Computed values

Q: What does PBEsol give for tetragonal N₄NbTiV₂ in P4/mmm, no. 123 ((110)-plane biaxial strain: +1%)?
A: The volume is 9.4 Å³ per atom.

Q: What does BEEF-vdW give for trigonal ordered In₀.₅Ga₀.₅As in P3m1, no. 156 (keeping the InGaP₂ lattice) (remark: without LO-TO splitting)?
A: The highest zone-center phonon is 273 cm⁻¹.

Task: estimate the r2SCAN result for cubic UV₂ in Fd3̄m, no. 227 (uniaxial strain ∥ [001]: +4.5%).
Answer: theoretical band gap 0.00 eV

Q: What does HSE06 give for orthorhombic CaGaGeLa in Amm2, no. 38?
A: The volume is 26.6 Å³ per atom.

Task: estimate the PBEsol result for monoclinic CrNiPdPt in P2/m, no. 10 ((010)-plane biaxial strain: +1.6%).
Answer: theoretical band gap 0.00 eV

Q: What does PBEsol give for monoclinic N₄Sc₂SnZn in Pm, no. 6?
A: The elastic Debye temperature is 430.0 K.

Task: estimate the r2SCAN result for Mg2CdCo2O5 in P1.
Answer: magnetic moment 0.00 μB per atom

Q: What does r2SCANh give for rocksaline MgN₂W?
A: The volume is 9.6 Å³ per atom.

Q: What does rVV10 give for C2H12Ga2N2 in P21/c (remark: doubtful)?
A: The hole mass (harmonic mean over directions) is 2.193 m_e.

Q: What does HSE06 give for tetragonal AlCoCuRu in P4mm, no. 99 (shear strain of +6.75% between the [001] and [110] directions) (remark: doubtful: the run may have ended in a false, metastable or unconverged electronic or spin state)?
A: The magnetic moment is 0.63 μB per atom.

Task: estimate the HSE06 result for tetragonal Ga₃LaMg₄ in P4/mmm, no. 123.
Answer: lowest optical phonon at the zone centre (negative if imaginary) 79.65 cm⁻¹

Q: What does rev-vdW-DF2 give for hexagonal Bi₂Hf₆Zn in P6̄2m, no. 189 (remark: doubtful: it includes the strain energy of another functional's geometry)?
A: The formation energy is -0.20 eV per atom.

Q: What does HISS give for hexagonal Al₃Nb₂Ru in P6₃/mmc, no. 194?
A: The elastic constant C33 is 323.3 GPa, the elastic constant C44 is 128.4 GPa, the Poisson's ratio (Hill average) is 0.270, the longitudinal speed of sound in a polycrystal is 7.028 km/s, the transverse speed of sound in a polycrystal is 3.945 km/s and the elastic Debye temperature is 528.0 K.

Task: estimate the PET-OMat-S (machine-learned potential) result for orthorhombic As₂BiLa₄Te in Imma, no. 74.
Answer: transverse speed of sound in a polycrystal 2.142 km/s and elastic Debye temperature 222.3 K

Q: What does PET-OMat-S (machine-learned potential) give for α-WB in I41/amd (+0.5% biaxial strain in the (110) plane)?
A: The energy relative to the unstrained cell is 1.082 meV/atom and the mean in-plane stress, positive in tension is 3.226 GPa.

Q: What does PBE0 give for orthorhombic Ge₂N₂O in Cmc2₁, no. 36 (uniaxial strain ∥ [100]: +1.5%)?
A: The theoretical smallest direct gap is 5.194 eV.

Task: estimate the mBJ result for rhombohedral CrLaO₃ in R3̄c, no. 167 ((101̄0)-plane biaxial strain: +1.5%).
Answer: largest spin moment on one atom 2.640 μB
Experimentally, unstrained CrLaO3 (Pnma) has an ordered moment of 2.8 μB (powder, for Cr, neutron diffraction).

Task: estimate the HSE06 result for tetragonal Ag₄Au₄Si in I4/mmm, no. 139 (remark: doubtful: it relaxed to a cell whose proportions differ from the given one's by over 8%).
Answer: theoretical band gap 0.00 eV

Q: What does PBEsol give for monoclinic Hf₂O₇Ti₂ in C2/m, no. 12 (remark: doubtful: it relaxed to a cell whose proportions differ from the given one's by over 8%)?
A: The formation energy is -3.08 eV per atom.

Q: What does HSE06 give for monoclinic Ba₂O₁₀P₂U in C2/m, no. 12 ((100)-plane biaxial strain: +1.5%)?
A: The lattice constant a is 12.51 Å, the lattice constant b is 5.586 Å, the lattice constant c is 7.148 Å, the density is 5.017 g/cm³, the mean distance to the nearest neighbour is 1.728 Å and the shortest distance from Ba to its first shell of neighbours is 2.632 Å.
Experimentally, Ba2O10P2U (C2/m) has a = 12.602, b = 5.388, c = 6.953 Å (293 K, X-ray diffraction, on the paper's own axes).

Q: What does r2SCAN give for In3Ga2P2Sb3 in R3m?
A: The formation energy is -0.21 eV per atom.

Q: What does PBEsol give for rhombohedral AgInSe₂ in R3̄m, no. 166 (shear strain of +3.6% between the [0001] and [112̄0] directions)?
A: The density of states within about 0.2 eV of the Fermi level is 0.323 states/eV per atom, the mean Fermi velocity is 4.580 10⁵ m/s, the energy relative to the unstrained cell is 1.186 meV/atom and the shear stress is 0.689 GPa.

Task: estimate the HSE06 result for monoclinic HfO₆PtSr₂ in C2/m, no. 12 (at 10 GPa) (remark: doubtful).
Answer: hole mass (harmonic mean over directions) 2.433 m_e

Q: What does TPSS give for Zr2WReS8 in Pmm2?
A: The density of states within about 0.4 eV of the Fermi level is 0.407 states/eV per atom.